| compound | space group | functional | remark | result | experimental value |
|---|---|---|---|---|---|
| GaSe | I4/mmm | PET-OMat-S (machine-learned potential) | - | volume per atom 21.1 Å3/atom | GaSe (P63/mmc): volume = 24.24 Å³/atom (diffraction) |
| Hg2Zn4S3Se3 | P3m1 | r2SCAN meta-GGA | - | ΔH_f -0.65 eV atom⁻¹ | - |
| Co2Pt3Ni2 | I4mm | SOGGA | - | DOS near E_F (about ±0.2 eV) 1.183 states/eV per atom; spin polarization P close to the Fermi level -62.32 %; largest on-site spin moment 1.939 μ_B | - |
| Ca3Al3Sn2NbO14 | P321 | DFT-LDA | doubtful: it includes the strain energy of another functional's geometry | ΔH_f -2.88 eV atom⁻¹ | - |